Computed values

Calculations on CeLaOs₄ (F4̄3m) with DFT-PBEsol yield an energy of formation of -0.1 eV/atom.
With rev-vdW-DF2, we obtain for a sheet of TiS2 (on the lattice of SnS2) an electron affinity of 6.0 eV.
As measured, CoSb2O6 (P42/mnm) has an ordered moment of 3.3 μB (powder, for Co, neutron diffraction). Calculations on CoSb₂O₆ (P4₂/mnm) with DFT-r2SCAN yield a largest spin moment on one atom of 2.710 μB.
With DFT-PBEsol, we obtain for Ni5Ga3 (Cmmm) (-1% uniaxial strain along [001]) a longest distance from Ni to its first shell of neighbours of 2.612 Å and a mean transverse strain of 0.381 %.
With DFT-PBE, we obtain for Sr₃Zr₂HfO₉ (P3̄m1) an energy of formation of -3.3 eV/atom.
With PET-OMat-S (machine-learned potential), we obtain for Zr4C3N (Pm-3m) a shear modulus (Hill average) of 162.1 GPa, a Young's modulus (Hill average) of 390.2 GPa, an elastic constant C11 of 459.3 GPa, an elastic constant C12 of 99.14 GPa and an elastic constant C44 of 151.1 GPa.
Calculations on a 2D sheet of Zr₃Cl₄F₂ (uniaxially strained in-plane by -0.75%, normal to a shortest lattice vector) with SevenNet-l3i5 (machine-learned potential) yield an energy relative to the unstrained cell of 0.342 meV/atom and a uniaxial stress, positive in tension of -0.477 N/m.
With DFT-PBE, we obtain for CaMnO₂ (C2/m) (under biaxial strain of -2.4% in the (001) plane, other dimensions fixed) (remark: doubtful) a hole mass (harmonic mean over directions) of 1.295 m_e.
With DFT-r2SCAN, we obtain for TaWMoP3 (Amm2) (remark: doubtful: it includes the strain energy of another functional's geometry) an energy of formation of -0.7 eV/atom.
Calculations on cubic K2SnCl6 (Fm-3m) with PBE0@PBE yield a computed smallest direct gap of 4.539 eV.
With PET-OMat-S (machine-learned potential), we obtain for Ga₂In₂PAs₃ (Cm) a volume of 26 Å³/atom.
Calculations on KNaH₂Te₂ (Pm) (under uniaxial strain of +1.2% in the [010] direction) with PBE+D3 yield a computed smallest direct gap of 2.146 eV.